Computed values

Q: What does DFT-LDA give for PdAuPtSn2 (P3m1) (remark: without LO-TO splitting)?
A: The highest optical phonon frequency at Γ is 206 cm^-1.

Q: What does DFT (PBEsol) give for HfV2C2 (R-3m) (remark: without LO-TO splitting)?
A: The highest optical phonon frequency at Γ is 634 cm^-1.

Task: estimate the DFT (r2SCAN) result for La2YAlO6 (R-3) (remark: without LO-TO splitting).
Answer: highest optical phonon frequency at Γ 692 cm^-1

Task: estimate the PET-OMat-S (machine-learned potential) result for LiHf2N3 (P-3m1) (remark: without LO-TO splitting).
Answer: highest optical phonon frequency at Γ 645 cm^-1

Task: estimate the DFT (PBEsol) result for Ga2B2P3Sb (R3m) (remark: without LO-TO splitting).
Answer: highest optical phonon frequency at Γ 746 cm^-1

Task: estimate the MACE-MPA-0 (machine-learned potential) result for CoAuSn2 (P-3m1) (remark: without LO-TO splitting).
Answer: highest optical phonon frequency at Γ 197 cm^-1

Task: estimate the DFT (PBEsol) result for Ti4N3 (Cmmm) (remark: without LO-TO splitting).
Answer: highest optical phonon frequency at Γ 643 cm^-1

Task: estimate the DFT (PBEsol) result for PbSnSe2 (Pmmn) (remark: without LO-TO splitting).
Answer: highest optical phonon frequency at Γ 138 cm^-1

Task: estimate the SevenNet-l3i5 (machine-learned potential) result for RhCo5 (P4/mmm) (using the RhCu5 cell parameters) (remark: without LO-TO splitting).
Answer: highest optical phonon frequency at Γ 201 cm^-1

Q: What does DFT (r2SCAN) give for NaYS2 (I41/amd) (remark: without LO-TO splitting)?
A: The highest optical phonon frequency at Γ is 259 cm^-1.
In the lab, NaYS2 (R-3m) shows a highest zone-centre phonon of 279 cm⁻¹ (powder, Raman).

Task: estimate the hybrid DFT (HSE06) result for In2GaAlP4 (Pm) (-3% uniaxial strain along [010], other dimensions held) (remark: without LO-TO splitting).
Answer: highest optical phonon frequency at Γ 437 cm^-1

Task: estimate the r2SCAN+D4 result for RbAgGaF5 (Pmmm) (using the RbKGaF5 cell parameters) (remark: without LO-TO splitting).
Answer: highest optical phonon frequency at Γ 518 cm^-1

Q: What does hybrid DFT (HSE06) give for MnPd2Pb (Fm-3m) (+2.4% (001) biaxial strain, out-of-plane dimension fixed) (remark: without LO-TO splitting)?
A: The highest optical phonon frequency at Γ is 144 cm^-1.

Task: estimate the DFT (PBEsol) result for AgMgCuSe2 (P2/c) (remark: without LO-TO splitting).
Answer: highest optical phonon frequency at Γ 318 cm^-1

Task: estimate the r2SCAN+D4 result for hexagonal InGaO3 (P63/mmc) (-2.25% uniaxial deformation along [11-20], cell otherwise fixed) (remark: without LO-TO splitting).
Answer: highest optical phonon frequency at Γ 698 cm^-1

Task: estimate the DFT (PBEsol) result for AgLiCdO2 (C2/m) (remark: without LO-TO splitting).
Answer: highest optical phonon frequency at Γ 573 cm^-1